At the r2SCAN+rVV10 level, AlMg2AgTe4 (I-42m, #121) shows a bulk elastic modulus of 43 GPa.
According to r2SCAN, Si2O3S2 (C2/c) has an average volume per atom of 17.4 A^3/atom.
According to r2SCAN+rVV10, BeZnCdSe3 (C222_1, #20) has a total magnetic moment per atom of 0.00 μB per atom.
At the QSGW with the vertex level, Zr2N2Se (P-3m1) shows a QP energy gap at the vertex-corrected QSGW level of 1.45 eV and a lowest direct QP bandgap (QSGW incl. vertex correction) of 2.71 eV.
At the HSE06 level, TlSbO3 (Fd-3m, #227) shows a calculated band gap Eg of 0.67 eV.
According to HSE06, ilmenite nickel titanium oxide (R-3, #148) has an average volume per atom of 10.0 A^3/atom. Measurements on NiTiO3 (R-3) find a volume of 10.08 Å³/atom (diffraction).
According to the study of adsorption in HSE06+D4 (starting from r2SCAN's structures), a (0001)-oriented surface of Pd4Ni9SiTe25 (P3, #143) has a ΔE_ads of S (HSE06-D4) of -0.72 eV.
According to r2SCAN, Ti4CeC2O4 (P2/m, #10) (remark: the magnetic order is undecided) has a maximum atomic magnetic moment μ_max of 0.90 Bohr magnetons, a spontaneous magnetization of 0.10 T, a magnitude of the spin polarisation P at the Fermi energy of 25 % and a ferromagnetic stabilization energy relative to the lowest competing magnetic order of 0.1 meV per magnetic atom.